DFT results

formula & symmetry & system & functional & mean atomic volume [Å³ per atom] & measured \\
\hline
CoGa2 & P4/mmm & - & vdW-DF3-opt2 & 15 & - \\
MgTaN2 & I41/amd & - & PBEsol & 10 & - \\
Zn$_{4}$AsPN$_{6}$ & Cm & ε$_{biax}$ = +2% in the (010) plane & r2SCAN & 11 & - \\
AsSb$_{3}$Se$_{3}$Te$_{3}$ & Pm & - & r²SCAN+rVV10+SOC & 29 & - \\
AuIn$_{2}$Pd$_{2}$Sb & R-3m & - & r2SCAN & 21 & - \\
MgZrPd$_{2}$ & I4/mmm & - & HSE06 & 17 & - \\
Mg$_{6}$LaHf & P4/mmm & - & LDA & 23 & - \\
GeSi5 & I-4m2 & -2.4% uniaxial strain along [001] & Tersoff (force field) & 20 & - \\
YGe$_{2}$ & I4/mmm & - & HSE03 & 23 & - \\
hcp Rh & P63/mmc & at 4 GPa & PET-OMAD-S (machine-learned potential) & 13 & Rh (Fm-3m) at ambient pressure: volume 13.75 Å³/atom (diffraction) \\
CsRb4I4Cl & Immm & - & PBEsol & 47 & - \\
Nb2C & P-3m1 & - & HSE06 & 14 & - \\
GaAs & P4$_{2}$/mnm & ε$_{biax}$ = +3.6% in the (001) plane & PET-OMat-S (machine-learned potential) & 27 & unstrained GaAs (F-43m): volume 22.59 Å³/atom (diffraction) \\
PtInSi & F-43m & - & vdW-DF-cx & 19 & - \\
Al5BN6 & P31m & +3% uniaxial strain along [0001] & r2SCAN & 10 & - \\
Sr$_{2}$STe & R-3m & - & PBEsol & 31 & - \\